formula, symmetry, case, lab value, theory, remark, result
MnSn2Se3S3, Cm, "+1.5% (001) biaxial strain, out-of-plane dimension fixed", -, DFT (LDA), -, net magnetic moment μ 0.33 μB per atom
SiSn, P-3m1, uniaxially strained by -1% along [11-20], -, GW (G0W0 from r²SCAN), doubtful, computed min. direct gap 0.772 eV
Na2FeC5N6H4O3, Pnnm, -1% (001) biaxial strain, unstrained Na2FeC5N6H4O3 (Pnnm): highest zone-centre phonon = 3630 cm⁻¹ (FTIR), DFT-PBEsol, without LO-TO splitting, ω_max(Γ) 3674 cm-1
C9H7N3, P-1, -, "volume = 10.68 Å³/atom (100 K, diffraction)", r²SCAN+D3(BJ), -, average volume per atom 10.2 A^3/atom
Sc5SeTe4, R-3m, -, -, DFT-HSE06, -, computed VBM–CBM gap 0.00 eV
SmKSe2, R-3m, uniaxially strained by +2% along [11-20], -, v2-sregTM, doubtful: the differences between the cells may be largely numerical noise or rounding, net magnetic moment μ 1.25 μB per atom
Mo3Ru4, I4/mmm, -, -, DFT-PBEsol, -, average volume per atom 14.5 A^3/atom
bismuth dioxide (BiO2), C2/c, -, -, DFT-r2SCAN, -, directionally averaged hole effective mass (harmonic mean) 2.034 m_e
aluminum antimonide (AlSb), Cmcm, -, "AlSb (zincblende, F-43m): formation enthalpy = -50.2 kJ/mol (300 K)", DFT-HSE06, -, ΔE_f -0.02 eV per atom
CuCoBa2N, P4/mmm, at the lattice parameters of Ba2CoAuN, -, LAK, -, "near-Fermi-level density of states (DOS, window half-width ≈ 0.2 eV) 0.527 states/eV per atom; spin polarization near the Fermi level -40.91 %"
NiY5S4, I4/m, -, -, DFT-PBEsol, -, ΔE_f -1.78 eV per atom
indium(III) telluride (In2Te3), Fmm2, -, In2Te3 (F-43m): volume = 35.18 Å³/atom (diffraction), r²SCAN+D3(BJ), -, average volume per atom 32.1 A^3/atom
C7H6N4Se3, P-1, at the lattice parameters of C7H6N4S3, -, rVV10, -, computed VBM–CBM gap 1.13 eV
Bi6Se4S2Te3, P-1, -, -, DFT (LDA), doubtful: it includes the strain energy of another functional's geometry, E − E(Cm ordering) 0.388 meV per atom
Ga4B3N7, R3, -, -, DFT-r2SCAN, -, computed min. direct gap 3.949 eV
InAl3P2As2, Cmm2, -, -, MS1, -, ΔE_f -0.57 eV per atom
AgFeO4, I-4, -, -, DFT-HSE06, -, maximum site-projected spin moment 1.454 Bohr magnetons
TaLi7O6, R3, +0.5% (10-10) biaxial strain, -, DFT (LDA), -, computed min. direct gap 4.616 eV
Sn3Sc4Ge, Pmm2, -, -, DFT-r2SCAN, -, crystal density 5.575 g/cm^3; mean NN distance 2.873 angstrom; cell parameter a 4.051 angstrom; cell parameter along the b axis 4.195 angstrom; lattice constant c 10.67 angstrom; mean bond length between the Sn site and its 9 nearest neighbours 3.000 angstrom
Ca3SiN3, R-3, -, -, DFT-HSE06, -, ΔE_f -1.12 eV per atom
CuBiSrS2Se, Cmcm, -, -, DFT-PBEsol, -, computed VBM–CBM gap 1.31 eV
GaBN2, P-6m2, under 4 GPa, -, QSGW, -, computed min. direct gap 4.018 eV
PbBa2Te3, P-3m1, +1% (0001) biaxial strain, -, DFT-r2SCAN, -, directionally averaged hole effective mass (harmonic mean) 0.601 m_e; strain energy E_s 1.081 meV per atom; average in-plane stress (tensile positive) 0.461 GPa
Cd2SnS2Se, I4mm, "+1.5% (110) biaxial strain, out-of-plane dimension fixed", -, DFT-r2SCAN, -, "near-Fermi-level density of states (DOS, window half-width ≈ 0.2 eV) 0.121 states/eV per atom; strain energy E_s 4.077 meV per atom; average in-plane stress (tensile positive) 2.070 GPa"